First-principles data

At the PBE+U level, Sr₃Nb₂CrO₉ (space group P3̄m1, No. 164) shows a net moment of 0.13 μB per atom.
At the r²SCAN level, AgMnZrO₄ (space group Imma, No. 74) shows a net moment of 0.00 μB per atom.
At the r²SCAN level, Li₃AgCr₂F₁₂ (space group P3̄, No. 147) shows a net moment of 0.22 μB per atom.
According to GGA-PBE, Ni (space group Fm-3m) has a net moment of 0.62 μB per atom. In experiments on it, the saturation moment per atom is 0.6 μB (bulk value).
According to DFT-LDA, manganese selenide (MnSe) (space group P6₃/mmc, No. 194) (on the lattice of NiSe) has a net moment of 0.86 μB per atom.
According to GGA-PBE, LiScFe2O4 (space group P4/mmm) (at 8 GPa) has a net moment of 0.66 μB per atom.
According to PBE+U, SrNi₂Bi₂O₈ (space group R3̄, No. 148) has a net moment of 0.00 μB per atom.
At the r²SCAN level, MnFePd₃Ni₃ (space group P4̄m2, No. 115) shows a net moment of 1.28 μB per atom.
At the DFT-LDA level, iron phosphorus trisulfide (FePS₃) (space group C2/m, No. 12) (+1.2% biaxial strain in the (001) plane) (remark: not the ground state; doubtful: it relaxed to a cell whose proportions differ from the given one's by over 8%) shows a net moment of 0.00 μB per atom.
According to DFT-LDA, TiCrO2Cl2 (space group Pmm2) has a net moment of 0.66 μB per atom.
According to SCAN, CdCoO2 (space group Pmmm) (at 4.5 GPa) has a net moment of 0.00 μB per atom.
At the PBE+U level, LiMnAlF₆ (space group P321, No. 150) shows a net moment of 0.56 μB per atom.
According to GGA-PBE, FeCoSn₂ (space group P6/mmm, No. 191) has a net moment of 0.44 μB per atom.
According to GGA-PBEsol, CoNiSi₂ (space group Pmm2, No. 25) has a net moment of 0.08 μB per atom.
According to SCAN, TiVS₄ (space group P3̄m1, No. 164) (-2.4% biaxial strain in the (0001) plane) has a net moment of 0.14 μB per atom.
At the DFT-LDA level, vanadium(III) oxyfluoride (VOF) (space group Pnma, No. 62) shows a net moment of 0.67 μB per atom.
According to GGA-PBE, Ti₄MnBi₂ (space group I4/mcm, No. 140) has a net moment of 0.09 μB per atom.
According to GGA-PBE, FeNiO₂ (space group C2/m, No. 12) (-1% biaxial strain in the (100) plane) has a net moment of 0.00 μB per atom.
At the revPBE level, Sc₂Fe₂N₃Cl₃ (space group P6̄m2, No. 187) (remark: not the ground state) shows a net moment of 0.70 μB per atom.
According to optB88-vdW, ScMnCo (space group Imma, No. 74) (remark: not the ground state) has a net moment of 0.37 μB per atom.
At the GGA-PBEsol level, Ni₃Cu₄ (space group I4/mmm, No. 139) (at 16 GPa) shows a net moment of 0.10 μB per atom.
At the GGA-PBE level, ZnFe2Se4 (space group Fd-3m) shows a net moment of 0.29 μB per atom.
According to GGA-PBEsol, MnPtNi₆ (space group Pmm2, No. 25) has a net moment of 0.92 μB per atom.
At the r²SCAN level, Sr₃Re₂FeO₉ (space group P6₃mc, No. 186) shows a net moment of 0.27 μB per atom.
According to GGA-PBE, Y₃NiAlS₇ (space group P6₃, No. 173) (-1% biaxial strain in the (0001) plane) (remark: not the ground state; doubtful) has a net moment of 0.02 μB per atom.
According to GGA-PBE, Bi₂RuAlO₆ (space group I4/m, No. 87) has a net moment of 0.11 μB per atom.
According to HSE, Sb₂Sr₂CaFe₂O₈ (space group I4/mmm, No. 139) has a net moment of 0.55 μB per atom.
According to TPSS, MgMn4S6 (space group R-3) has a net moment of 0.17 μB per atom.
At the r²SCAN level, FePt₃ (space group P4/mmm, No. 123) (+1.6% uniaxial strain along [001]) shows a net moment of 0.00 μB per atom. When unstrained Fe0.25Pt0.75 (alloy, Fm-3m) is measured, the saturation moment per atom is 0.94 μB (4.2 K, magnetization).
At the WC level, NaCrSe₂ (space group R3̄m, No. 166) shows a net moment of 0.75 μB per atom. Experiment gives NaCrSe2 (R-3m) a saturation moment per atom of 0.75 μB (single crystal, in a saturating field, 2 K, SQUID magnetometry).
At the vdW-DF2 level, BaSrCr₂O₆ (space group Fm3̄m, No. 225) (+3% biaxial strain in the (001) plane) shows a net moment of 0.00 μB per atom.
At the GGA-PBE level, YMoSe₃ (space group P3m1, No. 156) (+1.2% biaxial strain in the (0001) plane) shows a net moment of 0.29 μB per atom.